When Al4Se3S (space group P3m1) is calculated with PBE+D3(BJ) (remark: doubtful), the mean atomic volume is 23.8 A^3/atom.
When GaAl4BN6 (space group P3m1) is calculated with PBEsol, the mean atomic volume is 9.9 A^3/atom.
When MnFeCo2 (space group P4/mmm) is calculated with PBEsol, the magnetic moment is 2.23 μB/atom.
We ran PBEsol on Pd2TeSe (space group P-6m2) (under 3 GPa) and found that its DOS within ~0.4 eV of EF is 0.703 states/eV per atom.
When fcc Pt is calculated with PBE, the stiffness matrix element C44 is 73.73 GPa, the Poisson's ratio from the Hill-averaged bulk and shear moduli is 0.394, the longitudinal wave velocity of the polycrystalline aggregate is 4.005 km/s, the transverse acoustic velocity vT in polycrystalline form is 1.679 km/s and the Debye temperature ΘD from the average sound velocity is 226.4 K. Measurements on it find a C44 of 73.4 GPa (single crystal, 300 K, inelastic X-ray scattering), a Poisson's ratio of 0.39 (fcc, 293 K), a longitudinal speed of sound of 3.96 km/s (298 K), a transverse speed of sound of 1.76 km/s (polycrystal) and a Debye temperature of 237 K (compiled low-temperature limit).
When Mn2PCl (space group Cm) (+2.4% (001) biaxial strain) is calculated with r2SCAN, the DOS within ~0.4 eV of EF is 0.395 states/eV per atom and the largest local magnetic moment (spin contribution) is 3.653 μB.
We ran SevenNet-0 (machine-learned potential) on La2IrSn4 (space group Amm2) (+1% (010) biaxial strain) and found that its mean atomic volume is 27.5 A^3/atom.
We ran MACE-MPA-0+D3(BJ) (machine-learned potential) on Ga6P4SbAs (space group Cm) and found that its shear modulus (VRH average) is 41.28 GPa and its modulus of elasticity (Hill average) is 105.5 GPa.
When ScInAl2As4 (space group P4/mmm) is calculated with TPSS, the DOS within ~0.2 eV of EF is 0.298 states/eV per atom.
We ran r2SCAN on InGa3Sb4 (space group Amm2) (under 2 GPa) and found that its a-axis lattice constant is 4.359 Å, its lattice constant b is 8.726 Å, its c-axis lattice parameter is 12.33 Å, its crystallographic density Dx is 5.742 g cm⁻³, its avg. NN distance rNN is 2.646 Å and its shortest In–X distance (X in the first shell) is 2.742 Å.
When LuFeBC (space group P4mm) is calculated with LDA (remark: doubtful: it includes the strain energy of another functional's geometry), the formation enthalpy is -0.27 eV per atom.
When Mo9PtNiCu (space group P4mm) is calculated with PBE (remark: doubtful: it includes the strain energy of another functional's geometry), the formation enthalpy is 0.09 eV per atom.
We ran EAM (force field) on Co2FeAl (space group Fm-3m) and found that its mean atomic volume is 12.2 A^3/atom.
When SrZrSi2 (space group Amm2) (+1% biaxial strain in the (001) plane, other dimensions held) is calculated with PBEsol, the DOS at the Fermi level is 0.526 states/eV per atom, the Fermi-surface average of vF is 3.912 10⁵ m/s, the E(ε) − E(0) is 2.958 meV per atom and the avg. in-plane stress (+ = tension) is 2.088 GPa.
When Mo4Te7S (space group Cm) is calculated with r²SCAN+rVV10, the computed min. direct gap is 0.884 eV.
We ran PBE on HfZr2SnS8 (space group C2/m) and found that its a-axis lattice constant is 12.77 Å, its lattice constant b is 7.413 Å, its c-axis lattice parameter is 7.423 Å, its crystallographic density Dx is 4.234 g cm⁻³, its avg. NN distance rNN is 2.573 Å and its angle between the a and c axes of the conventional cell is 124.7 °.
When Hf3ZrO8 (space group P-4m2) (under uniaxial strain of +1% in the [100] direction) is calculated with PBE, the c-axis lattice parameter is 10.48 Å, the crystallographic density Dx is 9.210 g cm⁻³, the avg. NN distance rNN is 2.067 Å, the shortest Zr–X distance (X in the first shell) is 2.069 Å, the longest Zr bond length in the first coordination shell is 2.085 Å and the mean transverse strain ε_trans is -0.336 %.
When calcite-type ScBO3 is calculated with AM05, the computed bandgap energy is 4.25 eV.
We ran r2SCAN on Sb2GaP2As (space group P3m1) (remark: doubtful: it relaxed to a cell whose proportions differ from the given one's by over 8%) and found that its formation enthalpy is 0.07 eV per atom.
We ran PBE0 on Sn2SeTe (space group Amm2) (-1.5% (001) biaxial strain) and found that its computed bandgap energy is 0.64 eV.
We ran PBE on Mg4CuO5 (space group I4/mmm) and found that its computed bandgap energy is 0.00 eV.
We ran LDA on CaInGe (space group P-62m) (remark: doubtful) and found that its DOS within ~0.2 eV of EF is 0.341 states/eV per atom.
We ran PBEsol on Al5P2As3 (space group I-4m2) (under uniaxial strain of -1% in the [100] direction) and found that its frequency of the lowest Γ-point optical mode (negative values denote imaginary frequencies) is 73.43 cm^-1, its average high-frequency dielectric constant is 9.022 and its mean long-wavelength refractive index is 3.004.
When Ca2GeO4 (space group P63mc) is calculated with LAK (remark: doubtful: it includes the strain energy of another functional's geometry), the formation enthalpy is -2.49 eV per atom.
We ran r2SCAN on HfTiRu2O8 (space group P2/m) (under uniaxial strain of -1.2% in the [100] direction) and found that its mean atomic volume is 11.0 A^3/atom.
When Ba2CoTaO6 (space group P4/mmm) is calculated with HSE03, the computed bandgap energy is 0.00 eV.
We ran PBEsol on GaAlP2 (space group Pmc21) (+2.4% [001] uniaxial strain, lateral dimensions fixed) and found that its hole effective mass mh* harmonically averaged over directions is 0.324 m0, its E(ε) − E(0) is 6.359 meV per atom and its uniaxial tensile stress (negative in compression) is 4.112 GPa.
When BeZnS2 (space group P3m1) (+1.5% biaxial strain in the (0001) plane) is calculated with MACE-MPA-0 (machine-learned potential), the mean atomic volume is 17.7 A^3/atom.
When rock-salt ZrP is calculated with PBEsol, the mean atomic volume is 17.9 A^3/atom. When it is measured, the volume is 18.30 Å³/atom (diffraction).
We ran r2SCAN on Ge2SSe3 (space group P3m1) and found that its computed bandgap energy is 0.00 eV.
We ran r2SCAN on InSbSeTe2 (space group Imm2) and found that its DOS within ~0.2 eV of EF is 0.427 states/eV per atom.
We ran r²SCAN+rVV10 on ZrHf2SSe5 (space group P3m1) (under uniaxial strain of +1% in the [0001] direction) and found that its mean transverse strain ε_trans is -0.051 %.